Simulation summary

[WC] CoCu [P3m1, trigonal], under 2 GPa: net moment = 0.77 μB per atom
[DFT (LDA)] Ti4AlN3 MAX phase, shear strain of +3.6% between the [1-100] and [11-20] directions: calculated band gap = 0.00 eV [experimental value: unstrained Ti4AlN3 (P63/mmc): band gap = 0 eV (a metal, no gap)]
[GAM] RaO [Fm-3m, cubic]: bulk modulus = 57 GPa
[PET-OMat-S (machine-learned potential)] NbCr3C4 [Pm-3m, cubic], -3% (001) biaxial strain: volume = 9.1 Å³ per atom
[DFT (LDA)] 1T-HfTe2 [P-3m1], -3.6% biaxial strain in the (0001) plane: density of states within about 0.2 eV of the Fermi level = 0.349 states/eV per atom, mean Fermi velocity = 6.448 10⁵ m/s, energy relative to the unstrained cell = 23.11 meV/atom, mean in-plane stress, positive in tension = -3.873 GPa
[MACE-MPA-0 (machine-learned potential)] Ti2HfVN4 [R3m, rhombohedral]: volume = 9.9 Å³ per atom
[r2SCAN+D3(BJ)] C8H6F3NO [P-1, triclinic], under 1.5 GPa: volume = 8.8 Å³ per atom [experimental value: C8H6F3NO (P-1) at ambient pressure: volume = 10.30 Å³/atom (150 K, diffraction)]
[TM] U3ReO12 [Im-3m, cubic]: net moment = 0.06 μB per atom